DFT results

TiMoMn4 [F-43m, #216] was studied in LDA, where its D(E) averaged from about 0.4 eV below to about 0.4 eV above E_F equals 1.462 states/eV per atom.
Within r2SCAN, a neutral Mo monovacancy (VMo) in HfMoGa6 [P4/mmm, #123] (32-atom cell) (remark: doubtful: the average over energy may be far from the value at the Fermi level itself, and can even change the other way) is found to have a D(E) averaged from about 0.4 eV below to about 0.4 eV above E_F of 0.271 states/eV per atom.
Within HSE06, a film, in (11-20) orientation, of LaY4Al2 (about 8 Å thick (on the ordered crystal's own axes), with Ga for the outermost Al) is found to have a D(E) averaged from about 0.2 eV below to about 0.2 eV above E_F of 0.862 states/eV per atom.
A sheet of MnS5F [P1] (1 layer) was studied in LDA (remark: doubtful: it includes the strain energy of another functional's geometry), where its formation energy per atom equals -0.50 eV atom⁻¹.
Within HSE06, substitutional Hf on the Zr site (HfZr) (site 1 of 4) in ordered Zr0.625Ti0.375N [Cmm2, #35] (1 in 10) is found to have a D(E) averaged from about 0.4 eV below to about 0.4 eV above E_F of 0.306 states/eV per atom.
Within r2SCAN, Sc substituting for Ti in Hf2TiSiO8 [I-4m2] (1 in 4) is found to have a substitution energy E_sub of 2.97 eV.
A (1 0 0) slab of SrRhCoSi2 [I-4m2, #119] (4.0 Å film) was studied in PBEsol, where its D(E) averaged from about 0.2 eV below to about 0.2 eV above E_F equals 0.834 states/eV per atom.
Within optB88-vdW, a neutral Sn monovacancy (VSn) (site 4 of 4) in SrY2Sn9 [P4/mmm, #123] (24-atom cell, from the pure elements) (remark: doubtful: it includes the strain energy of another functional's geometry) is found to have a defect formation energy of 0.77 eV.
A neutral Mn-on-Ge antisite in CaMnGe2O7 [C2] (33-atom cell, from the pure elements) was studied in HSE06, where its defect formation energy equals 1.22 eV.
Within r2SCAN+rVV10, CrAu5 [Cmmm, #65] is found to have a D(E) averaged from about 0.4 eV below to about 0.4 eV above E_F of 0.331 states/eV per atom and a max. atomic spin moment m_s of 3.915 μ_B.
Within SOGGA, a neutral Al-on-Ge antisite defect (AlGe) in Ni9AlGe2 [P4/mmm, #123] (48-atom cell, from the pure elements) (remark: doubtful: it includes the strain energy of another functional's geometry) is found to have a defect formation energy of -0.16 eV.
Within TM, a neutral Al vacancy (site 6 of 6) in Al3NP2 [P3m1] (48-atom cell) (remark: doubtful: the moment doesn't fit the electron count, so bands are partly filled on this k-mesh) is found to have a M_tot per cell of 2 μ_B and a max. atomic spin moment m_s of 0.407 μ_B.
A 2D sheet of Sn2Te3 [R-3m, #166] (2 layers) was studied in PBEsol, where its work function equals 4.84 eV.
Bi2SbTe [R-3m, #166] was studied in HSEsol, where its D(E) averaged from about 0.2 eV below to about 0.2 eV above E_F equals 0.584 states/eV per atom and its ⟨v_F⟩ equals 10.97 10⁵ m/s.
Within HSE06, NaAgInGaTe4 [I-4, #82] is found to have a calculated VBM–CBM gap of 1.00 eV.
Within r2SCAN, a (0 0 1) slab of CaIrP [P213, #198] (12.3 Å film) is found to have a surface energy per unit area of 1.46 J/m².
Within r2SCAN, ordered Ta0.5Nb0.5Pt2Al5 [Cmmm, #65] is found to have a volume per atom of 15.2 Å3/atom.
A (1 1 0) slab of MgAu2Sn [Fm-3m, #225] (4.8 Å film) was studied in r2SCAN+SOC, where its work function equals 4.22 eV.
A neutral Cd-on-Te antisite defect (CdTe) (site 1 of 2) in ordered CdSe0.75Te0.25 [P3m1, #156] (48-atom cell) was studied in r2SCAN, where its average outward breathing displacement of the defect's nearest neighbours equals 0.006 Å and its greatest distance moved by any host atom equals 0.227 Å.
Substitutional Mn on the Sc site (MnSc) (site 3 of 5) in ordered Sc3Ga0.25Al0.75 [P4/mmm, #123] (1 in 24) was studied in PBEsol, where its a-axis length equals 4.350 Å, its cell length c equals 17.23 Å, its mean distance between the dopant and its 12 nearest neighbours equals 2.976 Å and its volume change per atom equals -1.763 %.
SrO [P42/mnm, #136] was studied in optPBE-vdW, where its volume per atom equals 23.1 Å3/atom. Experiment gives SrO (Fm-3m) a volume of 17.01 Å³/atom (diffraction).
Within HISS, a film, in (100) orientation, of RuRh4Pt4 (about 8 Å thick (on the ordered crystal's own axes), with Ni for the outermost Pt) is found to have a calculated VBM–CBM gap of 0.00 eV.
A (1 0 0) slab of FeNi4 [C2/m, #12] (7.1 Å film) was studied in PBEsol, where its surface energy per unit area equals 2.71 J/m².
Within PBEsol, NiAu8 [I4/mmm, #139] is found to have a formation energy per atom of 0.03 eV atom⁻¹.